Computed values

V8Ta4H5 [#187] by r2SCAN meta-GGA -> V/N 11.4 Å³ per atom
Ta3B7 [#12] by DFT (PBE) -> V/N 9.4 Å³ per atom
Be3NiMn2 [#194] by DFT (PBE) -> V/N 9.6 Å³ per atom
Au3Rb2 [#166] by r2SCAN meta-GGA -> V/N 35.7 Å³ per atom [expt.: Au3Rb2 (Immm): volume = 28.51 Å³/atom (diffraction)]
Ga2Be2O5 [#15] by r2SCAN meta-GGA -> V/N 8.7 Å³ per atom
ZnNiMn2 [#225] by r2SCAN meta-GGA -> V/N 13.2 Å³ per atom
Ta3B8 [#12] by r2SCAN meta-GGA -> V/N 9.6 Å³ per atom
InCuBaP2 [#119] by r2SCAN+rVV10 -> V/N 22.1 Å³ per atom